formula; space group; system; method; remark; V/N [Å^3/atom]; experiment
rhombohedral PrNiO3; R-3c, #167; -; GGA-PBEsol; -; 10.6; PrNiO3 (Pnma): volume 11.09 Å³/atom (diffraction)
rhombohedral K3SbSe3; R3m, #160; -; r²SCAN; -; 33.8; K3SbSe3 (P213): volume 33.51 Å³/atom (diffraction)
monoclinic ordered MnS0.75Te0.25; Cm, #8; -; GGA-PBEsol; not the ground state; 22.9; -
cubic Sr3MgN; Pm-3m, #221; -; WC; -; 29.9; -
monoclinic Na3AlAsP; C2/m, #12; -; r²SCAN; -; 23.2; -
cubic HfPdCu4; F-43m, #216; -; r²SCAN; -; 13.3; -
Ba2SrCaTa2O9; P-3m1; -; r2SCAN+D3(BJ); -; 14.3; -
In2Ga2P3Bi; Cmm2; -; PET-OMAD-S (machine-learned potential); -; 25.2; -
monoclinic ordered In0.5Ga0.5P; C2/m, #12; -; HSE06; -; 18.7; -
cubic perovskite SrFeO3; Pm-3m; +1.5% biaxial strain in the (110) plane; SevenNet-0 (machine-learned potential); -; 12.2; -
TaW3C2N2; P3m1; -; PET-OMAD-S (machine-learned potential); -; 10.4; -
monoclinic ScGe (scandium monogermanide); P21/m, #11; -; r²SCAN; -; 19.1; -
rhombohedral ordered Ba0.5Sr0.5Te; R-3m, #166; -1.5% strain applied along the [11-20] axis; r²SCAN; -; 40.5; -
Ti4As5; I4/m; -; HSE06; -; 18.2; -
Be5STe4; Imm2; -; PET-OMAD-S (machine-learned potential); -; 20.3; -
orthorhombic WMo2Pt; Ama2, #40; -; PET-MAD-S 1.6 (machine-learned potential); -; 15.5; -
L10 FePt; P4/mmm; at 3 GPa; MACE-MPA-0 (machine-learned potential); -; 13.9; FePt (P4/mmm) at ambient pressure: volume 13.80 Å³/atom (diffraction)
tetragonal HfZrMoRh; P4mm, #99; -; vdW-DF3-opt1; -; 17.5; -
brownmillerite Sr2In2O5; -; +1.6% strain applied along the [100] axis; r2SCAN+D3(BJ)+SOC; -; 15.5; unstrained Sr2In2O5 (Ima2): volume 15.46 Å³/atom (diffraction)
Mg2ZrSO3; Cm; -; r²SCAN; -; 14.9; -
GeC; R-3m; -0.5% biaxial strain in the (0001) plane; GFN1-xTB (tight binding); -; 12.8; -
trigonal TiSi2C3; P3m1, #156; -; HSE06; -; 11.2; -
monoclinic Na2SnCl5F; Cm, #8; -; HSE06; -; 24.3; -
tetragonal CrNi4; I4/m, #87; -; MS-B86bl; -; 10.5; -
Ta4WCr; P4/mmm; -; SevenNet-l3i5 (machine-learned potential); -; 16.7; -
cubic PtGeS; P213, #198; -; PBEsol0; -; 16.5; -
antiperovskite Ca3NBi; -; -; GGA-PBEsol; -; 22.8; volume 23.36 Å³/atom (diffraction)
tetragonal Au4BC; P4/mmm, #123; -; GGA-PBEsol; -; 14.6; -
orthorhombic ordered YHf0.5Zr0.5Sb; Immm, #71; -; GGA-PBEsol; -; 24.2; -
hexagonal Zn2C; P63/mmc, #194; -; r²SCAN; -; 13.9; -
HgBiOSe; C2; -; MACE-MPA-0 (machine-learned potential); doubtful; 25.2; -
monoclinic ordered Sc2Hf0.5Ti0.5Ir3; C2/m, #12; -; HSE06; -; 16.4; -